Sr₂ZrTiO₆ (strontium zirconium titanium oxide) (P4/mmm) (using the Ca₂ZrTiO₆ cell parameters) was studied in TASK, where its calculated band gap equals 2.83 eV.
Within HSE06 hybrid DFT, AlB2-type tantalum diboride (P6/mmm) is found to have a calculated band gap of 0.00 eV. In the lab, it shows a band gap of 0 eV (metallic, no gap).
ordered Ag₂Te₀.₅Se₂.₅ (I4/m) was studied in HSE06 hybrid DFT, where its calculated band gap equals 0.00 eV.
Within TASK, Mg₂GeS₄ (P3̄m1) is found to have a calculated band gap of 3.02 eV.
Within HSE06 hybrid DFT, RbCdInI₄Br₂ (C2) (+0.75% biaxial strain parallel to (001)) is found to have a calculated band gap of 2.95 eV.
K₂GaH₅ (potassium gallium hydride) (P4/mmm) was studied in r2SCAN meta-GGA, where its calculated band gap equals 1.48 eV.
Within DD-r2SCANH, ordered Cs₀.₅Li₁.₅S (P4̄m2) is found to have a calculated band gap of 3.63 eV.
Within HSE06 hybrid DFT, CdAl₂Te₄ (cadmium aluminum telluride) (P4̄2m) (using the ZnAl₂Te₄ cell parameters) is found to have a calculated band gap of 2.23 eV.
MgSnSi2O6 (R3) (R3 order with 100% unlike pairs) was studied in HSE06 hybrid DFT, where its calculated band gap equals 3.85 eV.
CdS (cadmium(II) sulfide) (P4₂/mnm) was studied in DD-r2SCANH, where its calculated band gap equals 2.73 eV. In the lab, CdS (greenockite, P63mc) shows a band gap of 2.4 eV.
Within DFT (PBEsol), PtNi₄ intermetallic (I4/mmm) is found to have a calculated band gap of 0.00 eV.
Mg8TiSi3O16 (Pm) was studied in B3PW91, where its calculated band gap equals 6.75 eV.
ordered In₀.₆₂₅Ga₀.₃₇₅N (C2/m) was studied in HSE06 hybrid DFT, where its calculated band gap equals 1.35 eV.
Within HSE12, NbPt₇ intermetallic (Fm3̄m) is found to have a calculated band gap of 0.00 eV.
In₂Al₄N₅As (P3m1) (using the Ga₂Al₄N₅As cell parameters) was studied in DFT (PBEsol), where its calculated band gap equals 0.00 eV.
MgCdZn₄Te₆ (magnesium cadmium zinc telluride) (P3m1) was studied in r2SCAN meta-GGA, where its calculated band gap equals 1.46 eV.
SnGeSi6 (I-4) (+2.4% biaxial strain in the (100) plane, other dimensions held) was studied in CAM-B3LYP, where its calculated band gap equals 3.46 eV.
Within r2SCAN+D3(BJ), Pt₅SSe₈Te (P3m1) is found to have a calculated band gap of 0.00 eV.
Within HSE06 hybrid DFT, rhombohedral lanthanum aluminum oxide is found to have a calculated band gap of 5.30 eV. Experiment gives it a band gap of 5.6 eV (single crystal, optical measurement).
C14H16N2S6 (P-1) (at 4 GPa) was studied in rVV10, where its calculated band gap equals 0.95 eV.
K₃SiTe₃ (C2/m) was studied in sX-LDA, where its calculated band gap equals 2.10 eV.
Within mBJ, ZrTiGe₂O₈ (I4̄) (+2.4% biaxial strain parallel to (001)) is found to have a calculated band gap of 3.30 eV.
Within HSEsol, HfPd₂In intermetallic (P4/mmm) (-0.75% uniaxial strain parallel to [100]) is found to have a calculated band gap of 0.00 eV. Experimentally, unstrained HfPd2In (Heusler, Fm-3m) has a band gap of 0 eV (a metal, no gap).
Within DFT (PBEsol), MgY2SiSe6 (R-3) is found to have a calculated band gap of 0.69 eV.